First-principles data

BaRhN (P4/mmm)
functional: r2SCAN+D3
theoretical bandgap energy: 0.0 eV

ZrBeB (Pmma)
functional: r2SCAN meta-GGA
theoretical bandgap energy: 0.0 eV

K₂ZrS₃ (Cmc2₁)
functional: r2SCAN+rVV10
theoretical bandgap energy: 2.1 eV

Tl₂BeF₄ (P3)
functional: vdW-DF-cx
theoretical bandgap energy: 3.0 eV

KBaSb (F-43m)
functional: HSE06 hybrid DFT
theoretical bandgap energy: 1.8 eV

LiInS2 (P-4m2)
functional: DD-r2SCANH with spin-orbit coupling
theoretical bandgap energy: 3.8 eV
experiment: LiInS2 (Pna21): band gap 3.57 eV (298 K)

PbHfO3 (Pna21)
functional: r2SCAN meta-GGA
theoretical bandgap energy: 3.3 eV
experiment: PbHfO3 (perovskite, Pbam): band gap 3.4 eV (optical measurement)

K₃Nb₃O₆(BO₃)₂ (P31m)
functional: HSE06 hybrid DFT
theoretical bandgap energy: 3.9 eV

NaCaP (F4̄3m)
functional: HSE06 hybrid DFT
theoretical bandgap energy: 2.6 eV

CaLaInBr₆ (P6̄)
functional: r2SCAN meta-GGA
theoretical bandgap energy: 2.7 eV

KVWO6 (Cm)
functional: HSE06 hybrid DFT
theoretical bandgap energy: 4.5 eV

ThZr(CN₂)N₂ (R3m)
functional: HSE06 hybrid DFT
theoretical bandgap energy: 2.6 eV

BaBi₂S₄ (Pnma)
functional: r2SCAN meta-GGA
theoretical bandgap energy: 1.8 eV

Cs₂Te (Pnma)
functional: HSE06 hybrid DFT
theoretical bandgap energy: 2.6 eV
experiment: band gap 3.3 eV

LiNbTeO₆ (P312)
functional: HSE06 hybrid DFT
theoretical bandgap energy: 3.6 eV

Sr2CdWO6 (P21/c)
functional: r2SCAN meta-GGA
theoretical bandgap energy: 3.7 eV

Sb2O3 (Pccn)
functional: an optimally tuned hybrid with spin-orbit coupling
theoretical bandgap energy: 3.1 eV
experiment: optical gap 3.3 eV (orthorhombic)

cubic ZrOS
functional: r2SCAN meta-GGA
theoretical bandgap energy: 2.8 eV

AcHO (P4̄3m)
functional: r2SCAN meta-GGA
theoretical bandgap energy: 3.6 eV

CaMgNb₂O₆ (R3)
functional: r2SCAN meta-GGA
theoretical bandgap energy: 0.0 eV

InSbF₆ (R3̄)
functional: HSE06 hybrid DFT
theoretical bandgap energy: 4.5 eV

Mg₅SiSb₂ (R3̄m)
functional: HSE06 hybrid DFT
theoretical bandgap energy: 0.6 eV

AuAsTe₂ (P3m1)
functional: HSE06 hybrid DFT
theoretical bandgap energy: 0.3 eV

NbOCl₂ (C2)
functional: HSE06 hybrid DFT
theoretical bandgap energy: 1.8 eV